DFT results

## TaV (space group Pm-3m, No. 221)
PBEsol results
ΔHf: 0.03 eV/atom

## TiMoC (space group P3m1)
r2SCAN+SOC results
volume per atom: 12.5 Å³ per atom

## B2 NiAl (space group Pm-3m)
PBEsol results
DOS within ~0.2 eV of EF: 0.417 states/eV per atom
mean Fermi speed: 7.299 10⁵ m/s
G_Hill: 77.96 GPa
Young's modulus (Voigt–Reuss–Hill average): 203.5 GPa
single-crystal elastic constant C11: 222.5 GPa
single-crystal elastic constant C12: 149.7 GPa
measured: shear modulus 71.5 GPa (polycrystal, 295 K), Young's modulus 206 GPa (B2), C11 211.5 GPa (single crystal), C12 137 GPa

## LaCu2 (space group P6/mmm, No. 191), at 2.5 gigapascals
r2SCAN results
DOS within ~0.2 eV of EF: 0.574 states/eV per atom
mean Fermi speed: 5.779 10⁵ m/s
orientationally averaged unscreened plasma frequency: 5.386 eV
ab-plane unscreened plasma frequency: 5.785 eV
ħω_p,c: 4.484 eV
direction-averaged ρλ: 10.99 10⁻¹⁶ Ω m²